First-principles data

ordered Sn0.5Si0.5O2 in I4_1md by GW (G0W0@PBE) → computed Eg (direct) 4.455 eV
ordered Sn0.25Si0.75O2 in Cmmm, on the lattice of SnGe3O8 by DFT-PBE → computed Eg (direct) 1.423 eV
BaSrTi2O6 in P4/mmm, -3% biaxial strain in the (110) plane by PBEsol+U → computed Eg (direct) 2.289 eV; vs observed: BaSrTi2O6 (alloy, Pm-3m): smallest direct gap 3.96 eV (film, optical transmittance)
RbBa4Sb3O in I4/mcm, -2% biaxial strain in the (001) plane by DFT-PBEsol → computed Eg (direct) 0.929 eV
rorisite (CaFCl), at 2.5 GPa by DFT-PBEsol → computed Eg (direct) 5.450 eV
ordered AlAs0.5Sb0.5 in P-4m2 by PBE0 → computed Eg (direct) 2.616 eV
Y3Si6N11 in P4bm by DFT-r2SCAN → computed Eg (direct) 3.504 eV
defect chalcopyrite CdGa2S4 in I-4, -1.5% uniaxial strain along [100] by DFT-PBE → computed Eg (direct) 2.348 eV; vs observed: unstrained CdGa2S4 (thiogallate, I-4): smallest direct gap 3.25 eV (300 K, forbidden transition, optical)
In2AlSb3 in P3m1 by GW (G0W0@PBE) → computed Eg (direct) 0.699 eV
HfSiC2 in P63mc, +1.5% biaxial strain in the (0001) plane by GLLB-SC → computed Eg (direct) 2.344 eV
Ge4SSeTe2 in Pm, -1% biaxial strain in the (010) plane by DFT-HSE06 → computed Eg (direct) 0.505 eV
InAlO3 in Imma, +2% biaxial strain in the (010) plane by GW (G0W0@PBEsol) → computed Eg (direct) 2.828 eV
ordered Mg0.5Cd0.5S in P3m1, -3% uniaxial strain along [11-20] by DFT-PBEsol → computed Eg (direct) 1.795 eV
Ba2ScTaO6 in Pmm2 by GW (G0W0@PBE) → computed Eg (direct) 3.019 eV; vs observed: Ba2ScTaO6 (Fm-3m): band gap 4.66 eV (powder, diffuse reflectance)
β-Sn3N4 in P6_3/m by HSE06@PBE → computed Eg (direct) 1.301 eV; vs observed: Sn3N4 (γ, spinel, Fd-3m): band gap 1.6 eV (direct, approximate)
BaSnZr2O6 in P4/mmm, on the lattice of SrSnZr2O6 by DFT-PBE → computed Eg (direct) 3.177 eV
wurtzite MgO in P63mc, +3.38% shear strain between [1-100] and [11-20] by GW (G0W0@LDA) → computed Eg (direct) 5.992 eV; vs observed: unstrained MgO (Fm-3m): band gap 7.8 eV
SnSSe in C2/m, -2% uniaxial strain along [010] by DFT (LDA) → computed Eg (direct) 0.953 eV
CaMgGe in F-43m, -3% biaxial strain in the (111) plane by GW (G0W0@PBE) → computed Eg (direct) 1.526 eV
Al8P2As3Sb3 in P3m1 by DFT (LDA) (remark: doubtful: the gap is so narrow that the bands may be crossed or inverted) → computed Eg (direct) 0.124 eV
ScY3O6 in P-3m1 by HSEsol → computed Eg (direct) 4.828 eV
ordered Cd0.25Zn0.75O in P3m1 by HSE06@PBE → computed Eg (direct) 1.681 eV; vs observed: Cd0.25Zn0.75O (alloy, P63mc): band gap 2.46 eV (film, near-band-edge luminescence)
zinc-blende Si0.5Ge0.5 in F-43m by DFT-HSE06 → computed Eg (direct) 2.278 eV
Ga7AlP3As5 in Cm, +3% uniaxial strain along [001] by PBE+D3(BJ) → computed Eg (direct) 0.564 eV